Hf3ZrN (Pm-3m) by LDA -> volume 17 Å³/atom
CaMgSeS (Amm2) by LDA -> volume 23 Å³/atom
Sr2RhZn (R3m) by HSE06 -> volume 33 Å³/atom
Al3PSb2 (P3m1) by r2SCAN -> volume 26 Å³/atom
V2CrFe (Fm-3m) by MACE-MPA-0 (machine-learned potential) -> volume 12 Å³/atom
Ta3W (Immm) by HSE06 -> volume 17 Å³/atom
AgCoZnGa (F-43m) by AM05 -> volume 13 Å³/atom
Sn2Te5 (C2/m) by HSE06 -> volume 37 Å³/atom
hexagonal WSi2 (P6_222) by HISS -> volume 13 Å³/atom; vs measured: WSi2 (I4/mmm): volume 13.48 Å³/atom (diffraction)
GeSi2 (I4_1/amd), ε_[100] = -1%, uniaxial by PBEsol -> volume 21 Å³/atom
Ta3CrMo2 (P4/mmm) by r2SCAN -> volume 16 Å³/atom
HfTiZnGa (I-4m2) by LDA -> volume 16 Å³/atom
ordered BBr0.5I2.5 (Pm), under an applied pressure of 8 GPa by optB88-vdW -> volume 26 Å³/atom
SrTiSb (I4/mmm) by MACE-MPA-0 (machine-learned potential) -> volume 28 Å³/atom
NbMo2W (Ama2) by PBEsol -> volume 16 Å³/atom
VPtGe (P2_1/m) by vdW-DF-cx -> volume 15 Å³/atom
V9TiRe2 (Cmmm) by PET-OMat-S (machine-learned potential) -> volume 14 Å³/atom
CoMo3 (Immm), -0.5% uniaxial strain along [001] by EAM (force field) -> volume 15 Å³/atom
Zn4Sn3GeN8 (P1) by r2SCAN -> volume 13 Å³/atom
Hf2Ti2CN (Cmmm) by OFR2 -> volume 14 Å³/atom
Mg2Cd3Se2Te3 (Imm2), under an applied pressure of 2 GPa by r2SCAN -> volume 31 Å³/atom
LaNi2P2 (I4/mmm) by MACE-MPA-0 (machine-learned potential) -> volume 15 Å³/atom; vs measured: volume 15.47 Å³/atom (diffraction)
ordered Sn0.125Si0.875 (R3) by vdW-DF2 -> volume 22 Å³/atom
ZrNiSi (P-62m) by PBEsol -> volume 15 Å³/atom
ordered Mg0.4Cd0.6S (R-3m) by PBEsol -> volume 19 Å³/atom
PtCu2Al (F-43m) by MACE-MPA-0 (machine-learned potential) -> volume 13 Å³/atom
alpha-SnS (Pnma) by vdW-DF-cx (remark: doubtful: it relaxed to a cell whose proportions differ from the given one's by over 8%) -> volume 24 Å³/atom; vs measured: volume 24.19 Å³/atom (diffraction)
MgCdSc8Zr2 (I4/mmm) by HSE06 -> volume 24 Å³/atom
MgBi2Te4 (R-3m) by LDA -> volume 31 Å³/atom
Ga2AlP2As (P3m1), +3.6% equibiaxial strain in (0001) by GFN1-xTB (tight binding) -> volume 24 Å³/atom
InMg5 (P4/mmm) by optB88-vdW -> volume 23 Å³/atom
AgCuCdSiTe4 (I-4), +1% biaxial strain in the (110) plane by r2SCAN -> volume 30 Å³/atom